Simulation summary

Crystal	Symmetry	System	Theory	Theoretical electronic band gap [eV]	observed
Y4Ti3O12	#148	at the lattice parameters of La4Ti3O12	DD-RSH-CAM	5.12	-
NaBiS2	#160	55% unlike-species pairs, R3m ordering	GGA-PBEsol	1.41	NaBiS2 (alloy, Fm-3m): band gap 1.4 eV (nanostructure, optical absorption)
LuInOSe2	#39	at the lattice parameters of LaInOSe2	r2SCAN+SOC	1.07	-
ZrVCu2Ge4	#99	-	HSE	0.00	-
cubic double perovskite Sr2AlTaO6	-	uniaxial strain ε = +2% along [110]	HSE	4.70	-
PtPbH6	R-3m	-	TASK	3.93	-
CuAg2In2	#164	-	HSE	0.00	-
Ag6BiPS6	R3	-	GGA-PBEsol	0.98	-
Ti3PtS8	#166	+3% biaxial strain parallel to (0001)	GW (G0W0 from HSE06)	1.32	-
Zn5CdS2Se4	#1	-	mBJ	2.81	-
Au2AlGaSe4	#23	-	evGW@r2SCAN	1.76	-
BaAl2ZrO6	#14	-1.2% biaxial strain parallel to (001)	HSE06@PBE	5.77	-
Cs2CaZn2S4	#12	uniaxial strain ε = -1% along [010]	LDA	2.21	-
Zr3S2Se2Te2	#164	-2% biaxial strain parallel to (0001)	HSE06+D3(BJ)	0.00	-
Fe7Ge	#139	-	SCAN	0.00	-
Mg2HgSe3	C2/m	-	GGA-PBEsol	0.00	-
CdZrO3	#62	at 20 GPa	HSE	4.71	-
Hf2FeN	#194	-	HSE	0.00	-
HfPd6Ge6	#191	-	HSE	0.00	-
LaAsSb	#129	-	TM	0.00	-
LiCuZnHfS4	P222	+2% uniaxial strain along [010]	AM05	1.37	-
TiZrNiSi3	Amm2	-	LDA	0.00	-
Sc2TeS	#123	-	HSE	0.00	-
Ni3Sn	Fm-3m	-	optB88-vdW	0.00	Ni3Sn (P63/mmc): band gap 0 eV (a metal, no gap)